anti-ThCr2Si2-type Gd2BiO2: calculated and measured properties

Lattice constant a. Calculations give 3.871 Å with DFT (PBEsol). In the lab it is 3.918 Å (powder).